We ran SevenNet-0 (machine-learned potential) on CuAg₂Co in Pmm2 (at 12 gigapascals) and found that its average volume per atom is 14 Å3/atom. We ran PET-MAD-S 1.6 (machine-learned potential) on CaF2-type cobalt disilicide (biaxial ε∥ = +1.6%, (001) plane) and found that its average volume per atom is 13 Å3/atom. Experiment gives unstrained CoSi2 (Fm-3m) a volume of 12.87 Å³/atom (diffraction). When GeSi₂N₄ in P2₁/m (biaxial ε∥ = +1%, (010) plane) is calculated with GFN1-xTB (tight binding), the average volume per atom is 12 Å3/atom. We ran PBEsol on NiFeB₂ in I4̄m2 and found that its average volume per atom is 8 Å3/atom. When ordered PbS₀.₇₅Se₀.₁₂₅Te₀.₁₂₅ in R3̄m (under uniaxial strain of -1% in the [0001] direction) is calculated with SCAN, the average volume per atom is 27 Å3/atom. When alpha-Ti in P63/mmc (-1.6% biaxial strain in the (0001) plane) is calculated with vdW-DF-C09, the average volume per atom is 16 Å3/atom. Experimentally, unstrained Ti (P63/mmc) has a volume of 17.64 Å³/atom (diffraction). We ran PBE on Mg2Cd2SSeTe2 in Pmm2 (+1% biaxial strain in the (001) plane) and found that its average volume per atom is 31 Å3/atom. When Bi₂Th in P4/nmm (at 1 gigapascals) is calculated with r2SCAN, the average volume per atom is 32 Å3/atom. Experiment gives Bi2Th (P4/nmm) at ambient pressure a volume of 31.27 Å³/atom (diffraction).